Simulation summary

Compound; Space group; System; Functional; Remark; Result; observed
MgZn3S4; Pm; ordered, space group Pm, 33% unlike pairs; HSE06@PBE; -; calculated band gap 3.57 eV; Zn0.75Mg0.25S (alloy, P63mc): band gap = 3.95 eV (film, 300 K, optical transmission)
CoNi2Cu2; R-3m; -; EAM (force field); -; "shear modulus (Hill average) 69.08 GPa; Young's modulus (Hill average) 179.0 GPa; elastic constant C11 266.8 GPa; elastic constant C12 101.3 GPa; elastic constant C13 76.06 GPa; elastic constant C33 272.2 GPa"; -
CaPt5; P6/mmm; -; DFT (PBEsol); -; density of states within about 0.2 eV of the Fermi level 0.576 states/eV per atom; -
K2SeBr6; Fm-3m; at 3 GPa; DFT-LDA; -; volume 25.9 Å³/atom; K2SeBr6 (Fm-3m) at ambient pressure: volume = 30.91 Å³/atom (diffraction)
C15 TaV2; Fd-3m; -; RPBE; -; volume 15.4 Å³/atom; volume = 15.29 Å³/atom (diffraction)
Li6CoCl8; Fm-3m; (111) biaxial strain, ε = -0.8%; DFT (PBEsol); -; "largest spin moment on one atom 2.420 μB; energy relative to the unstrained cell 0.449 meV/atom; mean in-plane stress, positive in tension -0.520 GPa"; -
TiCo2Hg; Fm-3m; lattice fixed to that of TiCo2Sn; DFT (PBE); without LO-TO splitting; highest zone-center phonon 213 cm-1; -
V2O2Se; I4_1md; at a pressure of 4.5 GPa; r2SCAN meta-GGA; -; magnetic moment 0.62 μB/atom; -
Ni6BSi2; P-62m; (10-10) biaxial strain, ε = +1.6%; DFT (PBE); -; calculated band gap 0.00 eV; -
TiCu; Amm2; -3% uniaxial strain along [100]; r2SCAN meta-GGA; -; "lattice constant a 4.291 Å; lattice constant b 2.788 Å; lattice constant c 14.23 Å; density 6.520 g/cm³; mean distance to the nearest neighbour 2.607 Å; shortest distance from Cu to its first shell of neighbours 2.521 Å"; unstrained TiCu (amorphous): density = 6.25 g/cm³
InGaSeTe; Ima2; (001) biaxial strain, ε = -3.6%; SCAN; -; calculated band gap 0.43 eV; -
PbHgSeTe; P3m1; -; DFT (PBEsol); doubtful: the gap is so narrow that the bands may be crossed or inverted; calculated smallest direct gap 0.388 eV; -
lead diiodide; -; 2D slab; r2SCAN meta-GGA; -; mean in-plane Young's modulus of the sheet 14.84 N/m; -
Co2NiFe; I4/mmm; -; PET-OMat-S (machine-learned potential); -; "shear modulus (Hill average) 83.33 GPa; Young's modulus (Hill average) 215.0 GPa; elastic constant C11 232.6 GPa; elastic constant C12 149.9 GPa; elastic constant C13 135.8 GPa; elastic constant C33 229.1 GPa"; -
RbMnMo2O8; C2/m; -; r2SCAN meta-GGA; -; magnetic moment 0.00 μB/atom; -
InSbPAs; Pmm2; (010) biaxial strain, ε = +1.5%; DFT (PBEsol); doubtful; mean Fermi velocity 6.271 10⁵ m/s; -
rhodium aluminide; P3m1; lattice fixed to that of RhCo; DFT (PBEsol); -; "density of states within about 0.2 eV of the Fermi level 0.641 states/eV per atom; mean Fermi velocity 5.001 10⁵ m/s; Drude plasma energy (mean over directions) 6.888 eV; Drude plasma energy (in the basal plane) 7.793 eV; Drude plasma energy (along c) 4.568 eV; resistivity times mean free path, ρλ (mean over directions) 6.838 10⁻¹⁶ Ω m²"; -
TiGeSiO6; P2; uniaxial strain ∥ [010]: -3%; GLLB-SC; doubtful; hole mass (harmonic mean over directions) 3.482 m_e; -
cubic indium mononitride; -; -; PET-OMat-S (machine-learned potential); -; volume 16.1 Å³/atom; InN (P63mc): volume = 15.39 Å³/atom (diffraction)
Zn4SSe2Te; Pmm2; under uniaxial strain of +2% in the [100] direction, other dimensions fixed; DFT (PBE); -; hole mass (harmonic mean over directions) 0.244 m_e; -
NaLaCu10; P6/mmm; -; PET-OMat-S (machine-learned potential); without LO-TO splitting; highest zone-center phonon 275 cm-1; -
Ga3Al2As2Sb3; Imm2; -; PET-MAD-S 1.6+D3(BJ) (machine-learned potential); -; elastic Debye temperature 290.6 K; -
GeHf2O6; C222; -; DFT (PBE); -; formation energy -2.70 eV/atom; -
WC-type VN; P-6m2; -; DFT (PBEsol); doubtful; density of states within about 0.2 eV of the Fermi level 0.147 states/eV per atom; -
MnS; R-3m; -1.2% biaxial strain in the (0001) plane; r2SCAN meta-GGA; -; magnetic moment 0.00 μB/atom; -
LaY2LuO6; P3m1; under uniaxial strain of +4.5% in the [0001] direction, other dimensions fixed; DFT (PBE); doubtful; energy relative to the unstrained cell 12.92 meV/atom; -
germanium(II) telluride; P6_3/mmc; lattice fixed to that of SnTe; GLLB-SC; -; calculated band gap 1.36 eV; unstrained GeTe (amorphous): optical gap = 0.7 eV (298 K, Tauc gap)
Ca3VO4; Pm-3m; -; PW91+U; -; magnetic moment 0.00 μB/atom; -
HgZnTe2; P3m1; under uniaxial strain of +1.5% in the [0001] direction, other dimensions fixed; DFT-LDA; -; "energy relative to the unstrained cell 1.607 meV/atom; uniaxial stress, positive in tension 1.367 GPa"; -
WC-type tantalum(III) nitride; -; uniaxial strain ∥ [0001]: +3.6%; DFT (PBE); -; volume 11.2 Å³/atom; unstrained TaN (P-6m2): volume = 10.78 Å³/atom (diffraction)
rutile TiO2; P42/mnm; -2.4% uniaxial strain along [001], other dimensions held; DFT (PBE); -; "mean distance to the nearest neighbour 1.939 Å; shortest distance from Ti to its first shell of neighbours 1.939 Å; longest distance from Ti to its first shell of neighbours 1.997 Å"; -
In2GaAs3; P3m1; -; HSE06 hybrid DFT; -; calculated smallest direct gap 0.347 eV; -